First-principles data

According to GGA-PBEsol, a sheet of V3S2Se4 (on the lattice of Sn3S2Se4) has a density of states within about 0.2 eV of the Fermi level of 0.827 states/eV per atom, a spin polarisation near the Fermi level of 61.97 % and a largest spin moment on one atom of 1.493 μB.

According to r²SCAN, SrWO4 (strontium tungstate) (space group I4_1/amd, no. 141) has an elastic constant C33 of 149.1 GPa, an elastic constant C44 of 22.58 GPa, a Poisson's ratio (Hill average) of 0.348, a longitudinal speed of sound in a polycrystal of 4.250 km/s, a transverse speed of sound in a polycrystal of 2.054 km/s and an elastic Debye temperature of 267.8 K.

According to r²SCAN, MgCu2CrF7 (space group Imma) has a largest spin moment on one atom of 2.920 μB.

In experiments on Li4GeO4 (Cmcm), the highest zone-centre phonon is 763 cm⁻¹ (powder, Raman at room temperature). According to MACE-MPA-0 (machine-learned potential), Li4GeO4 (lithium orthogermanate) (space group P-1, no. 2) (remark: without LO-TO splitting) has a highest zone-center phonon of 728 cm-1.